First-principles data

Formula  Space group  Theory  Result  measured
Rb3KPo2  P-4m2, no. 115  r2SCAN+rVV10  K–Po nearest-neighbor distance 3.68 Å; Rb–Po nearest-neighbor distance 3.68 Å  -
Ba4Co6F19  C2, no. 5  HSE06  calculated lowest direct bandgap 2.09 eV  -
Ta2Nb4Si3C3  C2/c, no. 15  r²SCAN  mean Bader charge on tantalum atoms 1.47 e; mean Bader charge on niobium atoms 1.35 e; mean Bader charge on silicon atoms -0.91 e; mean Bader charge on carbon atoms -1.87 e  -
BeO  F-43m  r²SCAN  2p-projected electron count per O site in the occupied bands 5.0; O 2p-band center vs. VBM (occupied states) -2.53 eV  -
KDyP4O12  C2/c, no. 15  r²SCAN  average volume per atom 13.0 Å³/atom  volume = 13.05 Å³/atom (diffraction)
La2TiPd9  P4/mmm, no. 123  r²SCAN  mean Bader charge on lanthanum atoms 1.45 e; mean Bader charge on titanium atoms 1.58 e; mean Bader charge on palladium atoms -0.50 e  -
Rb2CuBr2Cl2  Cmce, no. 64  r2SCAN+rVV10  K/μ 2.51; longitudinal sound velocity v_L 2.81 km s⁻¹; shear wave velocity 1.43 km s⁻¹; Debye velocity 1.61 km s⁻¹; Debye temp. 155 K; κ_ph,min 0.33 W/mK  -
CoGaTeO6  C2/c, no. 15  r2SCAN+U  3d-projected electron count per Co site in the occupied bands 6.7; Co 3d-band center vs. VBM (occupied states) -4.84 eV; 4s-projected electron count per Ga site in the occupied bands 0.5; Ga 4s-band center vs. VBM (occupied states) -5.94 eV; 4p-projected electron count per Ga site in the occupied bands 0.7; Ga 4p-band center vs. VBM (occupied states) -3.92 eV  -
KTl2UCl8  P2/m, no. 10  r2SCAN+rVV10  effective mass m_n* for electrons 8° away from [10−1] 13 m_0; effective mass of electrons at an angle of 23° to the normal of the (100) plane 15 m_0  -
TbCuB5O10  Ibam, no. 72  r2SCAN+U  mean Tb Bader volume 13.3 Å³; mean Cu Bader volume 9.3 Å³; mean B Bader volume 1.5 Å³; mean O Bader volume 13.9 Å³  -
CsAcHgS3  P21/m, no. 11  r2SCAN+rVV10  mean Bader charge on cesium atoms 0.82 e; mean Bader charge on mercury atoms 0.44 e; mean Bader charge on actinium atoms 2.07 e; mean Bader charge on sulfur atoms -1.11 e  -
La18Co28In3  I4/mmm, no. 139  r²SCAN  average volume per atom 20.5 Å³/atom  -
Ni2Pd4P3  Amm2, no. 38  r²SCAN  ΔE_f -0.46 eV/atom  -
Ba2IrCu  Amm2, no. 38  r²SCAN  resistivity × MFP, worst axis 153 ×10⁻¹⁶ Ω m²  -
Nb4NiAs  P4/mcc, no. 124  r²SCAN  N(E_F) 0.75 per eV per atom  -
ScNiPt2  P4/mmm  r²SCAN  calculated band gap with SOC 0.00 eV  -